{"compound": "RbScPb", "space_group": "P4/nmm", "method": "HSE06", "computed least direct gap [eV]": 1.14, "computed band gap with spin-orbit coupling [eV]": 0.98, "computed least direct gap with spin-orbit coupling [eV]": 0.98}
{"compound": "NaYZn2F8", "space_group": "I422", "method": "HSE06", "computed least direct gap [eV]": 7.39, "computed band gap with spin-orbit coupling [eV]": 7.11}
{"compound": "GaPrTeO6", "space_group": "P-31c, no. 163", "method": "HSE06", "remark": "4f levels left out", "computed least direct gap [eV]": 5.28, "computed band gap with spin-orbit coupling [eV]": 5.24, "computed least direct gap with spin-orbit coupling [eV]": 5.26}
{"compound": "C13H15N3O3", "space_group": "Cc, no. 9", "method": "HSE06", "computed least direct gap [eV]": 4.29, "computed band gap with spin-orbit coupling [eV]": 4.28}
{"compound": "K5UO5", "space_group": "C2/m", "method": "HSE06", "computed least direct gap [eV]": 2.35}
{"compound": "Tutton salt K2Ni(SeO4)2·6H2O", "method": "HSE06", "computed least direct gap [eV]": 5.65}
{"compound": "AgCs5Br4", "space_group": "I4/mmm, no. 139", "method": "HSE06", "computed least direct gap [eV]": 1.93, "computed band gap with spin-orbit coupling [eV]": 1.93}
{"compound": "HgZnTe2", "space_group": "Cm", "method": "HSE06", "computed least direct gap [eV]": 0.97, "computed band gap with spin-orbit coupling [eV]": 0.69, "computed least direct gap with spin-orbit coupling [eV]": 0.69}
{"compound": "BaSrZnWO6", "space_group": "F-43m", "method": "HSE06", "computed least direct gap [eV]": 4.58, "computed band gap with spin-orbit coupling [eV]": 4.43, "computed least direct gap with spin-orbit coupling [eV]": 4.57, "experimental value": "BaSrZnWO6 (Fm-3m): band gap = 3.5 eV (powder, 295 K, diffuse reflectance)"}
{"compound": "Pd2NiF8", "space_group": "C2/m, no. 12", "method": "HSE06", "computed least direct gap [eV]": 2.64}
{"compound": "GaInS3", "space_group": "P61, no. 169", "method": "HSE06", "computed least direct gap [eV]": 3.20, "computed band gap with spin-orbit coupling [eV]": 3.16, "experimental value": "band gap = 2.73 eV (imaging spectroscopic ellipsometry)"}
{"compound": "ZrKSe2F", "space_group": "P21/m, no. 11", "method": "HSE06", "computed least direct gap [eV]": 1.94, "computed band gap with spin-orbit coupling [eV]": 1.88}
{"compound": "ZrCe2Sr3N6", "space_group": "C2/m, no. 12", "method": "HSE06", "computed least direct gap [eV]": 1.87, "computed band gap with spin-orbit coupling [eV]": 1.82}
{"compound": "C7H6BFO2", "space_group": "P-1, no. 2", "method": "r2SCAN+rVV10", "computed least direct gap [eV]": 4.34}
{"compound": "Ga2TeS2", "space_group": "I41md, no. 109", "method": "GW (G0W0 from r2SCAN)", "computed least direct gap [eV]": 3.65, "quasiparticle weight at valence top": 0.77, "quasiparticle weight at conduction bottom": 0.79, "computed band gap with spin-orbit coupling [eV]": 3.40, "computed least direct gap with spin-orbit coupling [eV]": 3.48}
{"compound": "P11I3", "space_group": "Cm, no. 8", "method": "r2SCAN+rVV10", "computed least direct gap [eV]": 1.13, "computed band gap with spin-orbit coupling [eV]": 1.08}
{"compound": "CoTeCl", "space_group": "C2/m", "method": "HSE06", "computed least direct gap [eV]": 1.93, "computed band gap with spin-orbit coupling [eV]": 1.58, "computed least direct gap with spin-orbit coupling [eV]": 1.90}
{"compound": "V2PaFeO6", "space_group": "P1, no. 1", "method": "HSE06", "computed least direct gap [eV]": 1.85, "computed band gap with spin-orbit coupling [eV]": 1.75}
{"compound": "Cr3MnO8", "space_group": "Cmc21, no. 36", "method": "HSE06", "computed least direct gap [eV]": 2.16}
{"compound": "Ga4HgP4Se", "space_group": "R3m, no. 160", "method": "HSE06", "computed least direct gap [eV]": 1.64, "computed band gap with spin-orbit coupling [eV]": 1.52, "computed least direct gap with spin-orbit coupling [eV]": 1.52}
{"compound": "CaYON", "space_group": "P4/mmm", "method": "HSE06", "computed least direct gap [eV]": 1.75, "computed band gap with spin-orbit coupling [eV]": 1.72}
{"compound": "C17H12ClNO2", "space_group": "P-1, no. 2", "method": "HSE06", "computed least direct gap [eV]": 2.48, "computed band gap with spin-orbit coupling [eV]": 2.36}
{"compound": "Mg2GaO2(BO3)", "space_group": "Pbam", "method": "HSE06", "computed least direct gap [eV]": 6.08, "computed band gap with spin-orbit coupling [eV]": 6.08}
{"compound": "RuRb2Br4F2", "space_group": "C2/m, no. 12", "method": "HSE06", "computed least direct gap [eV]": 2.29}
{"compound": "CaRb2CsCl5", "space_group": "Immm, no. 71", "method": "HSE06", "computed least direct gap [eV]": 6.06, "computed band gap with spin-orbit coupling [eV]": 6.06}
{"compound": "GeVF4", "space_group": "Pmn21, no. 31", "method": "HSE06", "computed least direct gap [eV]": 3.21}
{"compound": "Ce3NaS6", "space_group": "Cmc21, no. 36", "method": "r²SCAN", "computed least direct gap [eV]": 0.15}
{"compound": "Cs3TlMg2Br8", "space_group": "P-3m1", "method": "HSE06", "computed least direct gap [eV]": 5.00, "computed band gap with spin-orbit coupling [eV]": 4.48, "computed least direct gap with spin-orbit coupling [eV]": 4.70}
{"compound": "Pu3NpK3S8", "space_group": "R-3m, no. 166", "method": "HSE06", "computed least direct gap [eV]": 2.05}
{"compound": "Mo2V2O11", "space_group": "R-3m, no. 166", "method": "HSE06", "computed least direct gap [eV]": 1.76, "computed band gap with spin-orbit coupling [eV]": 1.74}
{"compound": "Fe4OF7", "space_group": "Cmc21, no. 36", "method": "HSE06", "computed least direct gap [eV]": 2.22}
{"compound": "MgCl2·H2O", "space_group": "Pnma, no. 62", "method": "GW (G0W0 from r2SCAN)", "computed least direct gap [eV]": 9.03, "quasiparticle weight at valence top": 0.82, "quasiparticle weight at conduction bottom": 0.87}